Calculated properties

According to GFN1-xTB (tight binding), rhombohedral ordered AlP0.75As0.25 (R3m) has a volume per atom of 21.5 A^3/atom.
According to r²SCAN, tetragonal Sr2PtAgN (P4/mmm) has a volume per atom of 22.6 A^3/atom.
According to BEEF-vdW, orthorhombic Ba4BiAsO8 (Cmmm) has a volume per atom of 17.4 A^3/atom.
At the HSE06 level, orthorhombic Ta2Nb2AsN3 (Pmm2) (biaxially strained by +1.6% in the (001) plane) shows a volume per atom of 12.5 A^3/atom.
According to GGA-PBEsol, orthorhombic IrPd2Al4 (Cmmm) has a volume per atom of 15.1 A^3/atom.
At the GGA-PBEsol level, orthorhombic GaAlB2Sb4 (Pmm2) (biaxially strained by +1% in the (001) plane) shows a volume per atom of 23.3 A^3/atom.
At the GGA-PBEsol level, InGa5As6 (P3m1) shows a volume per atom of 23.6 A^3/atom.
At the HSE06 level, Ti2MoVN4 (P3m1) (remark: doubtful) shows a volume per atom of 9.6 A^3/atom.
According to r²SCAN, Pt7Te (Fm-3m) has a volume per atom of 16.1 A^3/atom.
At the HSE06 level, monoclinic BiSbNb2O8 (Cm) shows a volume per atom of 14.1 A^3/atom.
According to r²SCAN, monoclinic TaNb2CN2 (Cm) has a volume per atom of 11.0 A^3/atom.
According to MACE-MPA-0 (machine-learned potential), tetragonal Sr2Li2CoO2S2 (I4/mmm) (remark: doubtful: it relaxed to a cell whose proportions differ from the given one's by over 8%) has a volume per atom of 16.1 A^3/atom.
At the HSE06 level, tetragonal TiVC (P4/nmm) shows a volume per atom of 11.4 A^3/atom.
According to r²SCAN, orthorhombic RbTlGeCl5Br (Imm2) has a volume per atom of 27.8 A^3/atom.
According to r²SCAN, trigonal Pt2Ag (P-3m1) has a volume per atom of 15.8 A^3/atom.
At the TM level, SrLaAl2Si2 (P-3m1) shows a volume per atom of 23.1 A^3/atom.
According to r2SCAN+rVV10, tetragonal Nb3TiMo4 (P4/mmm) has a volume per atom of 16.3 A^3/atom.
At the r²SCAN level, tetragonal Au2CdSiTe4 (I-4) shows a volume per atom of 30.9 A^3/atom.
At the AM05 level, cubic RbKHgTe (F-43m) shows a volume per atom of 36.4 A^3/atom.
At the LDA level, V2MoTe6 (C2/m) shows a volume per atom of 23.9 A^3/atom.
According to GGA-PBEsol, cubic NiAgTe (F-43m) has a volume per atom of 18.4 A^3/atom.
According to HSE06, monoclinic HgZn3Se2Te2 (Pm) has a volume per atom of 27.6 A^3/atom.
According to GGA-PBEsol, orthorhombic CoPS (Pmn21) has a volume per atom of 13.0 A^3/atom.
According to r²SCAN, rhombohedral Cs2KCu3As2 (R-3m) has a volume per atom of 29.5 A^3/atom.
According to PET-OMat-S (machine-learned potential), Ga2AlIn2Sb5 (R3m) has a volume per atom of 32.6 A^3/atom.
According to SevenNet-l3i5+D3(BJ) (machine-learned potential), orthorhombic Na2AgBr3 (Immm) has a volume per atom of 25.0 A^3/atom.
According to AM05, TiSi3C4 (R3m) has a volume per atom of 10.9 A^3/atom.
At the PET-OMAD-S (machine-learned potential) level, tetragonal KCuO (I4/mmm) shows a volume per atom of 19.2 A^3/atom. As measured, it has a volume of 19.82 Å³/atom (diffraction).
According to PET-MAD-S 1.6+D3(BJ) (machine-learned potential), half-Heusler TiPtGe (F-43m) (under uniaxial strain of +2% in the [111] direction) has a volume per atom of 17.4 A^3/atom.
At the r²SCAN level, MoRh2 (P63/mmc) shows a volume per atom of 14.5 A^3/atom.
According to r²SCAN, cubic ScAgCuAl (F-43m) has a volume per atom of 16.2 A^3/atom.
At the MACE-MPA-0+D3(BJ) (machine-learned potential) level, tetragonal CsLiZnS2 (I-4m2) shows a volume per atom of 22.6 A^3/atom.